NiPtIrRu (Pmmm) | DFT-PBEsol | density of states within about 0.2 eV of the Fermi level 1.621 states/eV per atom | mean Fermi velocity 2.936 10⁵ m/s
Ge5S4Se6 (P-3m1) | DFT-r2SCAN | calculated band gap 0.00 eV
GeO (P4/nmm), at 0.5 GPa | DFT (LDA) | volume 12.9 Å³ per atom
Janus SnSSe (P3m1), -1.2% biaxial strain in the (0001) plane | DFT (LDA) | calculated smallest direct gap 1.169 eV
Sn2CuAu (P-31m), +2.4% uniaxial strain along [1-100] | DFT-PBEsol | volume 20.6 Å³ per atom
CrWN2 (P-3m1) | SCAN (remark: doubtful) | density of states within about 0.2 eV of the Fermi level 0.640 states/eV per atom | mean Fermi velocity 4.573 10⁵ m/s
Zr4HfSe10 (R-3m) | DFT-PBEsol | formation energy -1.09 eV per atom
Hf5C2N3 (R-3m), -4.5% biaxial strain in the (0001) plane | DFT-PBE | density of states within about 0.2 eV of the Fermi level 0.230 states/eV per atom | energy relative to the unstrained cell 88.23 meV/atom | mean in-plane stress, positive in tension -27.21 GPa
Sn2FeMn5 (Amm2) | SevenNet-0 (machine-learned potential) | lowest optical phonon at the zone centre (negative if imaginary) 58.68 cm⁻¹
InP | WC | hole mass (harmonic mean over directions) 0.071 m_e [experiment: hole mass 0.4 m_e (sphalerite)]
InAg3Au (R3m), +1.5% biaxial strain in the (0001) plane, other dimensions held | rSCAN (remark: doubtful) | density of states within about 0.2 eV of the Fermi level 0.316 states/eV per atom
Eu3Y2Bi3 (P63/mcm) | PBE+U | lattice constant a 9.509 Å | lattice constant c 6.847 Å
ZnMgO2 (Pmmn), -1% biaxial strain in the (010) plane | DFT-PBEsol | energy relative to the unstrained cell 1.909 meV/atom | mean in-plane stress, positive in tension -3.054 GPa
AlInS3 (P63/mmc) | DFT-PBE | hole mass (harmonic mean over directions) 0.810 m_e
Ge2Au2Te5 (P-3m1) | r2SCAN+rVV10 (remark: doubtful) | density of states within about 0.2 eV of the Fermi level 0.392 states/eV per atom
Mn3Pt (Pm-3m) | LAK (remark: not the ground state) | density of states within about 0.2 eV of the Fermi level 0.726 states/eV per atom | spin polarisation near the Fermi level -61.52 % | largest spin moment on one atom 4.049 μB [experiment: ordered moment 3 μB (for Mn, give or take 0.3, at 77 K, by neutron diffraction, on a powder)]
Ti2SrBaO6 (P4/mmm), -1.5% biaxial strain in the (001) plane | DFT (LDA) | energy relative to the unstrained cell 7.416 meV/atom | mean in-plane stress, positive in tension -6.577 GPa
TiNbCu4 (Amm2) | DFT-r2SCAN | lattice constant a 4.369 Å | lattice constant b 8.164 Å | lattice constant c 4.535 Å | density 8.110 g/cm³ | mean distance to the nearest neighbour 2.571 Å | shortest distance from Cu to its first shell of neighbours 2.549 Å
α-HMnO2, started as Pmc21 | DFT-PBEsol (remark: not the ground state) | net magnetic moment 1.00 μB per atom
1T-SnSe2 (P-3m1), -0.5% biaxial strain in the (0001) plane | PBE+D3(BJ) | volume 25.5 Å³ per atom [experiment: unstrained SnSe2 (P-3m1): volume 25.64 Å³/atom (diffraction)]
GeSi3O8 (C2/m), +2% biaxial strain in the (100) plane | PET-OMAD-S (machine-learned potential) | energy relative to the unstrained cell 11.01 meV/atom | mean in-plane stress, positive in tension 10.47 GPa
BVC2 (R3m) | DFT-PBE | formation energy 0.38 eV per atom
GeSi7 (R3), +2.25% shear strain between [1-100] and [0001] | GFN1-xTB (tight binding) | calculated band gap 0.00 eV
rutile TiO2 (P42/mnm), at 4.5 GPa | GW (G0W0@PBE) | calculated smallest direct gap 3.198 eV [experiment: TiO2 (rutile, P42/mnm) at ambient pressure: smallest direct gap 3.2 eV]
WVO4 (Cmmm) | DFT-r2SCAN | calculated band gap 0.00 eV
SnS, sheet, +1.6% uniaxial strain along a shortest lattice vector | PET-OMat-S (machine-learned potential) | energy relative to the unstrained cell 0.788 meV/atom | uniaxial stress, positive in tension 0.367 N/m
MgLiRbF4 (P4/mmm) | DFT-PBEsol (remark: doubtful) | hole mass (harmonic mean over directions) 4.088 m_e
V8K3O17 (Cm) | PBE+U | net magnetic moment 0.32 μB per atom
Ni4YB (P6/mmm) | TPSS | density of states within about 0.4 eV of the Fermi level 0.567 states/eV per atom
Ti2S3Se (P3m1), on the lattice of Mo2S3Se | DFT-r2SCAN | calculated band gap 0.00 eV
Nb2CAs MAX phase, +1.2% biaxial strain in the (0001) plane | r2SCAN+rVV10 | density of states within about 0.2 eV of the Fermi level 0.316 states/eV per atom
10H-ZnS (P63mc), -1% uniaxial strain along [11-20] | DFT-PBEsol | hole mass (harmonic mean over directions) 0.430 m_e [experiment: unstrained ZnS (phase not stated): hole mass 0.58 m_e]